DFT results

Sr$_{2}$Zr$_{2}$OSe$_{5}$ (Amm2, No. 38) | MACE-MPA-0 (machine-learned potential) (remark: without LO-TO splitting) | maximum zone-center phonon frequency (no LO-TO splitting) 545 cm^-1
LiAlTe$_{2}$ (lithium aluminum telluride) (R$\bar{3}$m, No. 166) | mBJ | reciprocal of the direction-averaged inverse hole effective mass 0.386 mₑ
4H-zinc sulfide, -0.8% isotropic strain within the (0001) plane | DFT (LDA) | calculated band-gap energy 2.10 eV [experiment: unstrained ZnS (4H, P63mc): band gap 3.85 eV]
TlSe-type InTlTe2 (I4/mcm) | DFT-PBEsol | E$_{f}$ -0.33 eV atom⁻¹
HfSnO$_{4}$ (Pnc2, No. 30) | DFT-PBEsol | E$_{f}$ -2.69 eV atom⁻¹
ordered Zr$_{0.5}$Ti$_{0.5}$N (P$\bar{6}$m2, No. 187), initial symmetry P3m1 | SCAN (remark: doubtful: it includes the strain energy of another functional's geometry) | E$_{f}$ -1.82 eV atom⁻¹
TiTaRu2 (P4/mmm), +0.5% biaxial strain in the (001) plane | DFT-PBEsol (remark: doubtful: the average over energy may be far from the value at the Fermi level itself, and can even change the other way) | electronic density of states near the Fermi level (within about 0.2 eV) 0.791 states/eV per atom
K$_{2}$AgFeF$_{6}$ (Fm$\bar{3}$m, No. 225), under uniaxial strain of +2% in the [111] direction | CHGNet 0.3.0 (machine-learned potential) (remark: not the ground state) | strain energy E$_{s}$ 0.038 meV atom⁻¹ | uniaxial stress (+ tensile, − compressive) -0.013 GPa
BaPtGe (P213) | DFT-PBEsol | density 8.763 g/cm³ | ⟨d$_{NN}$⟩ 2.687 Å | lattice parameter a 6.746 Å | ⟨d$_{NN}$⟩ (Ge site, 3-fold coordination) 2.429 Å [experiment: a = 6.747 Å (chiral cubic, single crystal, 300 K, x-ray diffraction)]
Sc$_{5}$In$_{2}$N$_{7}$ (R$\bar{3}$m, No. 166), +0.75% isotropic strain within the (0001) plane | DFT-PBE | cell volume per atom 12.1 Å^3/atom
ScBN$_{2}$ (Pmmn, No. 59) | SevenNet-0 (machine-learned potential) (remark: doubtful: it includes the strain energy of another functional's geometry) | E$_{f}$ -0.94 eV atom⁻¹
BaY$_{2}$MnO$_{5}$ (Immm, No. 71), under uniaxial strain of +0.8% in the [100] direction | DFT-PBEsol | electronic density of states near the Fermi level (within about 0.2 eV) 0.213 states/eV per atom | spin polarisation in the vicinity of the Fermi level -44.22 % | max. atomic spin moment m$_{s}$ 3.727 μ_B
InGa$_{2}$Bi$_{3}$ (P3m1, No. 156) | DFT-PBE | cell volume per atom 35.5 Å^3/atom
ordered Ge$_{0.3}$Si$_{0.7}$ (Imm2, No. 44), (001) biaxial strain, ε$_{∥}$ = +1.6%, ε$_{⊥}$ = 0 | DFT-PBEsol | ⟨d$_{NN}$⟩ 2.395 Å | shortest Si–X distance (X in the first shell) 2.383 Å | maximum first-shell bond length around silicon 2.420 Å
Zn$_{3}$Ga$_{2}$O$_{6}$ (R3m, No. 160) | SevenNet-l3i5 (machine-learned potential) | C$_{44}$ 44.54 GPa | Poisson's ratio from the Hill-averaged bulk and shear moduli 0.369 | aggregate compressional wave velocity V$_{P}$ 6.178 km/s | polycrystalline transverse sound velocity 2.817 km/s | θ$_{D}$^el 418.1 K
Cu3Au-type PdCu$_{3}$, (111) biaxial strain, ε$_{∥}$ = +2%, ε$_{⊥}$ = 0 | WC | calculated band-gap energy 0.00 eV [experiment: unstrained PdCu3 (Fm-3m): band gap 0 eV (a metal, no gap)]
cubic BaTiO3 (Pm-3m) | DFT-PBE | cell volume per atom 13.2 Å^3/atom [experiment: volume 13.61 Å³/atom (diffraction)]
Sc$_{5}$Y$_{2}$N$_{7}$ (R$\bar{3}$m, No. 166) | DFT-PBE | cell volume per atom 12.4 Å^3/atom
Sr2ZnMoO6 (Fm-3m), at 5 GPa | DFT-PBE | wavenumber of the lowest-lying optical phonon at the Brillouin zone centre (negative if imaginary) -147.1 cm^-1
InAs (indium arsenide) (C2/m, No. 12), constrained to the InSb lattice | DFT (LDA) | calculated band-gap energy 0.00 eV [experiment: unstrained InAs (F-43m): band gap 0.36 eV]
W$_{2}$MoS$_{4}$Se$_{2}$, isolated sheet, biaxial strain ε$_{∥}$ = +1.5% | DFT-PBEsol | ⟨d$_{NN}$⟩ 2.431 Å | out-of-plane distance between the outermost atoms 3.264 Å | shortest W–X distance (X in the first shell) 2.401 Å | maximum first-shell bond length around tungsten 2.526 Å
MnP-type nickel monosilicide, [100]–[001] shear strain: +4.5% | DFT-PBE | strain energy E$_{s}$ 10.16 meV atom⁻¹ | shear stress σ$_{s}$ 5.880 GPa
tetragonal zirconium oxysulfide, (001) biaxial strain, ε$_{∥}$ = +2%, ε$_{⊥}$ = 0 | DFT (LDA) | calculated minimum vertical band gap 0.749 eV
CdSc$_{2}$O$_{4}$ (Fd$\bar{3}$m, No. 227) | LAK | calculated band-gap energy 3.58 eV
Ag$_{2}$TaNbO$_{6}$ (R3, No. 146), +3% isotropic strain within the (0001) plane | DFT-PBEsol | cell volume per atom 12.3 Å^3/atom
FeZnSSe (Cm, No. 8), +2.4% isotropic strain within the (001) plane | vdW-DF-cx | max. atomic spin moment m$_{s}$ 3.252 μ_B
Ti$_{2}$TaNbAl$_{12}$ (Pmmm, No. 47), under uniaxial strain of -2% in the [100] direction | DFT (r2SCAN) | maximum first-shell bond length around aluminum 2.897 Å | average transverse strain 0.534 %
9R lithium (R$\bar{3}$m, No. 166), under uniaxial strain of +1% in the [0001] direction | BLYP | electronic density of states near the Fermi level (within about 0.2 eV) 0.490 states/eV per atom | ⟨v$_{F}$⟩ 7.697 10⁵ m/s | strain energy E$_{s}$ 0.131 meV atom⁻¹ | uniaxial stress (+ tensile, − compressive) 0.285 GPa
Pt4GeSi3 (Pmc21), +2% uniaxial strain along [010], other dimensions held | DFT (r2SCAN) | strain energy E$_{s}$ 4.957 meV atom⁻¹ | uniaxial stress (+ tensile, − compressive) 5.242 GPa
RuTaNbO$_{6}$ (C2/m, No. 12) | SevenNet-0 (machine-learned potential) | bulk modulus 220 GPa
InBP$_{2}$ (R3m, No. 160), -2.4% isotropic strain within the (0001) plane | PET-OMAD-S (machine-learned potential) | strain energy E$_{s}$ 9.157 meV atom⁻¹ | average in-plane stress (σ$_{xx}$ + σ$_{yy}$)/2 (tensile > 0) -3.425 GPa
ZnIn2Te4 (I-4), at 6 GPa | DFT-PBEsol | reciprocal of the direction-averaged inverse hole effective mass 0.143 mₑ